Calculated properties

We ran HSE06+D3 on cotunnite-type CaH2 (No. 62) and found that its calculated energy band gap is 4.06 eV.
We ran HSEsol on K3SmGa3B12S12I (No. 182) (remark: 4f levels left out) and found that its calculated energy band gap is 3.40 eV. Measurements on it find an optical gap of 2.35 eV (diffuse reflectance).
We ran RPBE on GdFeO3 (Pnma) and found that its calculated energy band gap is 0.78 eV. In experiments on GdFeO3 (Pnma), the band gap is 2.21 eV (powder, UV-vis absorption).
We ran PBEsol-1/2 on wolframite-type MgWO4 (P2/c) (on the r2SCAN structure) and found that its calculated energy band gap is 4.92 eV. When it is measured, the optical gap is 4.17 eV (at an unstated temperature, by ultraviolet–visible spectroscopy, on a sample made by solid-state reaction).